{"formula": "Ca2Ge", "sg": "Pnma", "measured": "a = 7.734, b = 4.834, c = 9.069 Å (diffraction, on the paper's own axes)", "xc": "rev-vdW-DF2", "a-axis lattice constant [angstrom]": 7.552, "length of lattice vector b [angstrom]": 4.819, "lattice parameter c [angstrom]": 8.971}
{"formula": "KTaO3", "sg": "Pm-3m", "measured": "refractive index = 2.152 (single crystal, refractive index at 1539 nm)", "xc": "revPBE", "remark": "of the electrons alone, at long wavelengths", "refractive index": 2.33, "optical anisotropy Δn": 0.000}
{"formula": "CrC6O6", "sg": "Pnma", "measured": "volume = 15.90 Å³/atom (diffraction)", "xc": "r2SCAN+rVV10", "volume [Å^3/atom]": 14.2}
{"formula": "phenakite (beryllium silicate)", "measured": "band gap = 8.5 eV (single crystal, 300 K, estimate from VUV reflection and luminescence excitation spectra)", "xc": "hybrid DFT (HSE06)", "computed Eg [eV]": 7.91}
{"formula": "boron carbide", "sg": "Cm", "case": "geometry: r2SCAN", "measured": "B4C (trigonal, R-3m): refractive index = 3.231 (at 589 nm)", "xc": "r2SCAN with independent particles and HSE06's gap, at long wavelengths", "refractive index": 2.58, "optical anisotropy Δn": 0.0512}
{"formula": "Mn4Nb2O9", "sg": "P-3c1", "xc": "hybrid DFT (HSE06)", "ε_inf": 4.57}
{"formula": "mercury indium selenide", "sg": "I-4", "measured": "volume = 28.00 Å³/atom (diffraction)", "xc": "revPBE", "volume [Å^3/atom]": 32.0}
{"formula": "kyawthuite (bismuth antimonate)", "xc": "r2SCANh", "highest Γ-point phonon frequency including LO-TO splitting [1/cm]": 800}